Calculated properties

Crystal & Space group & System & Functional & Remark & Result & observed \\
\hline
PbSnO3 & Amm2 & +2.25% biaxial strain in the (010) plane, other dimensions held & DFT-HSE06 & - & computed smallest direct gap 2.799 eV & unstrained PbSnO3 (Fd-3m): band gap = 2.8 eV (powder, UV-vis diffuse reflectance) \\
ordered MgS0.75Te0.25 & Pm, #6 & under uniaxial strain of +1.5% in the [010] direction & DFT-PBEsol & - & atomic volume 24.9 Å3/atom & - \\
Nb5P6 & P6_3/mcm, #193 & - & DFT-PBE & - & ΔEf -0.71 eV atom⁻¹ & - \\
BaSrZrSnO6 & P4_2/mmc, #131 & - & DFT-PBEsol & - & atomic volume 14.0 Å3/atom & - \\
TaGa3 & I4/mmm & - & DFT-PBEsol & - & wavenumber of the lowest-lying optical phonon at the Brillouin zone centre (negative if imaginary) 88.98 cm^-1 & - \\
cubic strontium titanate & - & under biaxial strain of -1% in the (111) plane & rigid-ion Morse (force field) & - & wavenumber of the lowest-lying optical phonon at the Brillouin zone centre (negative if imaginary) 167.8 cm^-1 & - \\
Na2NiO2 & I4/mmm, #139 & - & MACE-MPA-0 (machine-learned potential) & doubtful: it relaxed to a cell whose proportions differ from the given one's by over 8% & elastic Debye temperature θD 317.1 K & - \\
lonsdaleite silicon & - & - & PET-OMAD-S (machine-learned potential) & - & wavenumber of the lowest-lying optical phonon at the Brillouin zone centre (negative if imaginary) 82.74 cm^-1 & - \\
CuIn & P4/mmm, #123 & - & DFT-PBE & - & unit-cell parameter a 3.122 Å; lattice constant c 3.662 Å; crystallographic density Dx 8.296 g/cm^3; avg. NN distance rNN 2.868 Å & - \\
Ti2MoN3 & I4/mmm, #139 & - & PET-MAD-S 1.6 (machine-learned potential) & - & wavenumber of the lowest-lying optical phonon at the Brillouin zone centre (negative if imaginary) -151.7 cm^-1 & - \\
CuPt-ordered GaP0.5As0.5 & R3m, #160 & +3% uniaxial deformation along [0001], cell otherwise fixed & DFT-PBE & - & strain energy 8.249 meV atom⁻¹; σ_uniaxial (tensile > 0) 4.045 GPa & - \\
ordered Mg0.25Cd0.5Zn0.25O & Amm2, #38 & -3.6% (001) biaxial strain, out-of-plane dimension fixed & DFT-PBEsol & - & strain energy 30.63 meV atom⁻¹; average in-plane stress (σxx + σyy)/2 (tensile > 0) -10.06 GPa & - \\
Sn2CGe & R3m & +1.5% biaxial strain in the (0001) plane & DFT-PBE & doubtful & mean Fermi velocity ⟨vF⟩ 4.252 10⁵ m/s & - \\
Rb2N2O3Se2S & Pm, #6 & under biaxial strain of +0.8% in the (001) plane & MACE-MPA-0+D3(BJ) (machine-learned potential) & - & strain energy 0.242 meV atom⁻¹; average in-plane stress (σxx + σyy)/2 (tensile > 0) 0.197 GPa & - \\
Al2Sc5N7 & I-4m2, #119 & - & DFT-PBEsol & - & atomic volume 13.1 Å3/atom & - \\
LuZrNO2 & Pmma, #51 & - & DFT-PBEsol & - & computed Eg 0.91 eV & - \\
Ga3V3N8 & P-6, #174 & under uniaxial strain of -0.8% in the [11-20] direction & DFT-r2SCAN & - & strain energy 0.315 meV atom⁻¹; σ_uniaxial (tensile > 0) -0.973 GPa & - \\
Pt2Zn3 & P6_3/mmc, #194 & keeping the Pt2Sn3 lattice & DFT-PBEsol & - & N(E) within ~0.2 eV of EF 0.403 states/eV per atom & - \\
silver orthovanadate & P-1, #2 & under biaxial strain of +3% in the (001) plane & DFT-r2SCAN & - & computed Eg 1.20 eV & - \\
Si4Ge3C & P-43m, #215 & under biaxial strain of +1% in the (111) plane & DFT-PBEsol & doubtful & N(E) within ~0.2 eV of EF 0.064 states/eV per atom & - \\
ordered Ge0.5Si0.5O2 & C222_1, #20 & under biaxial strain of +3% in the (001) plane & DFT-PBEsol & - & atomic volume 15.4 Å3/atom & - \\
GeSn2N4 & P21/m & - & DFT-PBE & - & ΔEf 0.26 eV atom⁻¹ & - \\
ZrCd2 & I4/mmm & +3% biaxial strain in the (001) plane, other dimensions held & DFT-PBE & without LO-TO splitting & highest-frequency Γ mode without LO–TO splitting 132 cm^-1 & - \\
RuCo2NiSi8 & C2/m, #12 & - & DFT-r2SCAN & - & atomic volume 13.2 Å3/atom & - \\
VWO4 & Cmmm, #65 & - & DFT-PBEsol & not the ground state & crystallographic density Dx 7.930 g/cm^3; avg. NN distance rNN 1.940 Å; unit-cell parameter a 6.609 Å; lattice parameter b 6.782 Å; lattice constant c 2.792 Å; ⟨dNN⟩ (V site, 6-fold coordination) 1.949 Å & - \\
ordered Cs0.5Na0.5Cl0.5I0.5 & R3m, #160 & - & DFT-PBE & - & ΔEf -1.65 eV atom⁻¹ & - \\
copper(II) selenide & F-43m, #216 & - & DFT (LDA) & - & N(E) within ~0.2 eV of EF 0.731 states/eV per atom; mean Fermi velocity ⟨vF⟩ 5.759 10⁵ m/s; relative energy E_rel (reference: P63/mmc structure) -14.05 meV atom⁻¹ & - \\
ordered Hf0.5Zr0.5S1.5Se0.5 & P3m1, #156 & - & MACE-MPA-0+D3(BJ) (machine-learned potential) & - & wavenumber of the lowest-lying optical phonon at the Brillouin zone centre (negative if imaginary) 23.25 cm^-1 & - \\
K2SbNbO6 & Pmm2, #25 & - & MACE-MPA-0 (machine-learned potential) & - & wavenumber of the lowest-lying optical phonon at the Brillouin zone centre (negative if imaginary) -108.3 cm^-1 & - \\
Re3Fe3Pt2 & Amm2, #38 & under uniaxial strain of -3% in the [001] direction & DFT-PBE & - & N(E) within ~0.2 eV of EF 0.780 states/eV per atom; spin polarization around the Fermi energy 29.69 %; maximum local spin moment 1.986 μ_B & - \\
BiSbSTe2 & R3m, #160 & - & WC & - & electron band mass 0.22 mₑ & - \\
K4CoZn3F12 & Cmmm, #65 & - & PBE+U & - & atomic volume 14.1 Å3/atom & - \\